Calculated properties

PBEsol0 run on Nb2LiNaO6 (R3) finished: calculated smallest direct gap = 5.301 eV
HSE06@PBE run on SnMg2GeO6 (R3) finished: calculated smallest direct gap = 4.705 eV
DFT-PBE run on rock-salt magnesium monosulfide, +1.8% shear strain between [001] and [110] finished: calculated smallest direct gap = 3.518 eV
MS2 run on ordered In0.5Ga0.5N (P3m1), +1.2% uniaxial strain along [0001] finished: calculated smallest direct gap = 0.263 eV; vs expt.: In0.5Ga0.5N (alloy, wurtzite, P63mc): band gap = 1.75 eV (film, 295 K, optical absorption)
GLLB-SC run on ZnCd2Cl6 (C2/m) finished: calculated smallest direct gap = 6.147 eV
r2SCAN+D3(BJ) run on CuPt-ordered InP0.5As0.5 (R3m) finished: calculated smallest direct gap = 0.564 eV
hybrid DFT (HSE06) run on Al2BiLaO6 (Imm2) finished: calculated smallest direct gap = 4.491 eV
rev-vdW-DF2 run on matlockite-type SrFCl (P4/nmm) finished: calculated smallest direct gap = 5.919 eV
DFT-PBEsol run on CuAgSc2Cl8 (P-4) finished: calculated smallest direct gap = 2.296 eV
HSE06@PBE run on AlInO3 (Cc) finished: calculated smallest direct gap = 3.960 eV
DFT-PBEsol run on ordered Ga0.5Al1.5O3 (R3) finished: calculated smallest direct gap = 4.862 eV; vs expt.: Ga0.5Al1.5O3 (alloy, R-3c): band gap = 7.88 eV (film, XPS energy-loss onset)
B3LYP run on wurtzite copper monoiodide, -0.8% uniaxial strain along [0001] finished: calculated smallest direct gap = 2.661 eV; vs expt.: unstrained CuI (zincblende, F-43m): band gap = 3.1 eV
HSEsol run on Bi2Te2Se (R-3m), -4.5% biaxial strain in the (0001) plane finished: calculated smallest direct gap = 0.702 eV; vs expt.: unstrained Bi2Te2Se (R-3m): band gap = 0.29 eV (maximum of Bi2Te3-Bi2Se3 solid solutions, near this composition)
optB88-vdW run on W2HgMgO8 (P2) finished: calculated smallest direct gap = 2.680 eV
HSE06@PBE run on Zn2Cd2S3Se (P3m1), +0.5% uniaxial strain along [0001] finished: calculated smallest direct gap = 2.161 eV
GW (G0W0@PBEsol) run on Al2YLaO6 (R32) finished: calculated smallest direct gap = 6.966 eV
GW (G0W0@PBE) run on HfSnO4 (Pnc2) finished: calculated smallest direct gap = 4.622 eV
DFT (LDA) run on ordered Sn0.25Si0.75 (R3m) finished: calculated smallest direct gap = 0.524 eV
PBE0 run on zinc-blende CdTe (F-43m), -3% biaxial strain in the (001) plane finished: calculated smallest direct gap = 2.032 eV; vs expt.: unstrained CdTe (F-43m): band gap = 1.44 eV
DFT (r2SCAN) run on chalcopyrite silver thioaluminate finished: calculated smallest direct gap = 2.464 eV; vs expt.: band gap = 3.19 eV (single crystal, 300 K, thermoreflectance)
HSE06@PBE run on Al2GaSb3 (Imm2), +2.25% uniaxial strain along [010], other dimensions held finished: calculated smallest direct gap = 1.391 eV
hybrid DFT (HSE06) run on B1 sodium iodide, at 4 GPa finished: calculated smallest direct gap = 5.230 eV; vs expt.: NaI (Fm-3m) at ambient pressure: band gap = 5.9 eV (at an uncertain temperature)
GW (G0W0@PBEsol) run on SnZrHfGeO8 (Pm), -1% uniaxial strain along [001] finished: calculated smallest direct gap = 3.838 eV
HSEsol run on GeBi3SbS7 (P3m1) finished: calculated smallest direct gap = 0.941 eV
hybrid DFT (HSE06) run on Ag2H2OTe (Pm) (remark: doubtful: the step to a band edge, which was taken from another method's bands, may not hold here) finished: calculated smallest direct gap = 0.817 eV
r2SCAN0 run on Sc2LuYO6 (P-6m2), on the lattice of LaYSc2O6 finished: calculated smallest direct gap = 5.803 eV
HSE06@PBE run on ordered GaTe0.25Se0.75 (P3m1), at 3 GPa finished: calculated smallest direct gap = 1.199 eV
DFT-PBE run on germanium(IV) oxide (I4_1/amd), on the lattice of TiO2 finished: calculated smallest direct gap = 1.872 eV; vs expt.: unstrained GeO2 (rutile, P42/mnm): optical gap = 5.35 eV (direct-allowed transition)
rev-vdW-DF2 run on ordered Sn0.25Ge0.75Se (Pm) finished: calculated smallest direct gap = 0.814 eV
PBE0@PBE run on GeSi3 (P3m1), +1.6% uniaxial strain along [0001] finished: calculated smallest direct gap = 1.951 eV
PBE0 run on ordered Rb0.5K0.5Cl (P4/mmm), -0.8% uniaxial strain along [001] finished: calculated smallest direct gap = 7.008 eV
PBE0 run on gallium monophosphide finished: calculated smallest direct gap = 3.421 eV; vs expt.: smallest direct gap = 2.78 eV (zincblende, 300 K, at zone centre)